First-principles data

Crystal, Symmetry, Case, expt., Functional, Remark, Result
Ti2V6C4AsP3, Cm, -, -, HSE12s, -, density of electronic states g(E) within roughly 0.4 eV on either side of the Fermi level 0.291 states/eV per atom
ZrSn2S6, P-3m1, -, -, DFT-LDA, doubtful: it includes the strain energy of another functional's geometry, formation energy from the elements -0.90 eV atom⁻¹
Au2AgSn4, R-3m, -, -, PET-OMAD-S (machine-learned potential), -, incompressibility 73 GPa
MoIrCo5Al, Amm2, "under biaxial strain of -1.5% in the (100) plane, other dimensions fixed", -, DFT (PBEsol), -, total energy per atom referenced to zero strain 11.13 meV/atom; mean in-plane stress (negative in compression) -10.44 GPa
Fe3N2, I4/mmm, "AFM, alternating (110) planes", -, DFT (r2SCAN), -, density of electronic states g(E) within roughly 0.4 eV on either side of the Fermi level 0.528 states/eV per atom; highest spin moment of any atom 3.099 Bohr magnetons; relative energy vs. the run started from ferromagnetic order 36.37 meV per Fe atom
famatinite-type In3GaAs4, -, uniaxially strained by -3% along [001], -, DFT (r2SCAN), -, cell parameter a 6.064 Å; unit cell dimension c 11.62 Å; density 5.548 g cm⁻³; average nearest-neighbour interatomic distance 2.528 Å; minimum first-shell distance around Ga 2.465 Å; maximum distance from Ga to its first-shell neighbors 2.465 Å
Cd4Te3S, Amm2, -, -, DFT (r2SCAN), doubtful: two programs disagree under PBEsol, volume per atom 34.2 Å³ per atom
BaSiSb2O8, C2/m, -, -, SevenNet-0 (machine-learned potential), -, incompressibility 52 GPa
Sc2V3Rh, R-3m, -, -, SevenNet-0 (machine-learned potential), -, formation energy from the elements -0.26 eV atom⁻¹
BaSrYNbO6, I-4, -, -, DFT (r2SCAN), doubtful: two programs disagree under PBEsol, hole effective mass (harmonic mean over directions) 3.105 m0
ScAuSnS4, Imma, -, -, DFT (PBEsol), -, volume per atom 21.4 Å³ per atom
VNi, P4/mmm, uniaxially strained by -1% along [001], -, DFT (r2SCAN), -, "density of electronic states g(E) within roughly 0.2 eV on either side of the Fermi level 0.910 states/eV per atom; mean magnitude of the group velocity on the Fermi surface 3.759 10⁵ m/s; total energy per atom referenced to zero strain 1.133 meV/atom; uniaxial stress (+ tensile, − compressive) -2.746 GPa"
FePt3Cu2, P4/mmm, -, -, hybrid DFT (HSE06), -, net spin moment 0.72 μ_B/atom
UH2O4, Cmce, -, UH2O4 (Pbca): volume 12.59 Å³/atom (diffraction), DFT (PBEsol), -, volume per atom 10.3 Å³ per atom
rock-salt GaTe, Fm-3m, +1% uniaxial strain along [110], "unstrained GaTe (layered, C2/m): band gap 1.8 eV (0 K)", GW (G₀W₀@PBE), -, theoretical energy gap 0.00 eV
Fe5Si, P-62m, -, -, vdW-DF-C09, -, density of electronic states g(E) within roughly 0.2 eV on either side of the Fermi level 1.125 states/eV per atom; spin polarization near E_F 13.20 %; highest spin moment of any atom 0.929 Bohr magnetons